Simulation summary

We ran PBE0 on AuCd2AlTe4 [I-42m] and found that its volume is 32.5 Å3/atom.

We ran vdW-DF-C09 on LiLa2AgO2S2 [P-4m2] and found that its formation energy per atom is -2.46 eV atom⁻¹.

We ran LDA on GaP (gallium(III) phosphide) [R-3m] (+3% shear strain between [11-20] and [1-100]) and found that its calculated min. direct gap is 0.960 eV. Experiment gives unstrained GaP (zincblende, F-43m) a smallest direct gap of 2.8 eV (Γ15v to Γ1c).

When Pb3In2Zn2P4 [P-3m1] (on the lattice of Pb3Ag2Zn2P4) is calculated with BLYP, the electronic DOS in a window of about ±0.4 eV centered on the Fermi energy is 0.238 states/eV per atom.

When CsUTiTe5 [Pmma] (+1.6% biaxial strain in the (001) plane) is calculated with SevenNet-l3i5 (machine-learned potential), the volume is 35.9 Å3/atom.

We ran PBEsol on LiMgIr8Zn2Ga4 [I4/mmm] and found that its volume is 13.5 Å3/atom.

When TaSiGe [P3112] is calculated with PBEsol (remark: doubtful: the average over energy may be far from the value at the Fermi level itself, and can even change the other way), the electronic DOS in a window of about ±0.2 eV centered on the Fermi energy is 0.356 states/eV per atom.

We ran r2SCAN+D3(BJ) on C18H16N2O4 [P-1] (at 3 GPa) and found that its volume is 8.0 Å3/atom. As measured, C18H16N2O4 (P-1) at ambient pressure has a volume of 9.92 Å³/atom (293 K, diffraction).

We ran HSE06 on La3Cu3Bi4 [I-43d] (+1% uniaxial strain along [110]) and found that its calculated min. direct gap is 0.577 eV.

We ran PBEsol on TaNbPt [P4/nmm] and found that its second-order elastic constant C33 is 355.3 GPa, its second-order elastic constant C44 is 67.51 GPa, its polycrystalline Poisson's ratio ν (Hill average) is 0.351, its speed of sound (longitudinal, polycrystalline) is 4.607 km/s, its S-wave velocity of the polycrystalline material is 2.206 km/s and its elastic Debye temperature θ_D is 288.4 K.

When c-zirconium(IV) nitride [I-43d] is calculated with SCAN, the volume is 11.1 Å3/atom. As measured, Zr3N4 (I-43d) has a volume of 10.94 Å³/atom (diffraction).

When Au6InSn [Pmmm] is calculated with r2SCAN, the electronic DOS in a window of about ±0.4 eV centered on the Fermi energy is 0.322 states/eV per atom and the energy relative to the I4/mmm ordering is 1.074 meV/atom.

When C22H18O2 [P-1] (at 0.5 GPa) is calculated with CHGNet 0.3.0+D3(BJ) (machine-learned potential) (remark: doubtful: it relaxed to a cell whose proportions differ from the given one's by over 8%), the volume is 8.4 Å3/atom. Experimentally, C22H18O2 (P-1) at ambient pressure has a volume of 9.35 Å³/atom (100 K, diffraction).

We ran HLE17 on Hf2Co6C [Fm-3m] (spins ferromagnetic) and found that its magnetic moment per atom is 0.21 μ_B/atom.

When Pb2ZnWO6 (lead zinc tungstate) [Fm-3m] (on the lattice of Ba2ZnWO6) is calculated with PBEsol (remark: doubtful), the electron band mass is 1.35 mₑ.

We ran r2SCAN on RuB (ruthenium monoboride) [P-6m2] and found that its volume is 10.1 Å3/atom.

We ran PET-OMat-S (machine-learned potential) on CuNb2O6 (copper niobate) [C2/m] (remark: not the ground state; without LO-TO splitting) and found that its maximum zone-center phonon frequency (no LO-TO splitting) is 833 cm^-1.

We ran r2SCAN on SrVF6 [Fm-3m] and found that its formation energy per atom is -3.54 eV atom⁻¹.

We ran RPA@r2SCAN on NCl [Fm-3m] (remark: doubtful: it includes the strain energy of another functional's geometry) and found that its formation energy per atom is 2.63 eV atom⁻¹.

When C16H4F10N4 [P-1] is calculated with rVV10 (remark: doubtful), the electron band mass is 3.31 mₑ.

When hexagonal ditantalum nitride [P-31m] (+1.2% uniaxial strain along [1-100]) is calculated with HSE12, the volume is 13.2 Å3/atom.

We ran r2SCAN on Ni4ZnGaN2 [P-6m2] and found that its electronic DOS in a window of about ±0.2 eV centered on the Fermi energy is 0.680 states/eV per atom.

We ran r2SCAN on YSc3Sb3Te [Imma] and found that its volume is 26.8 Å3/atom.

When Mg3PtAu2 [P4/mmm] is calculated with PET-OMAD-S (machine-learned potential), the lowest zone-centre optic mode frequency (negative when imaginary) is 59.82 cm^-1.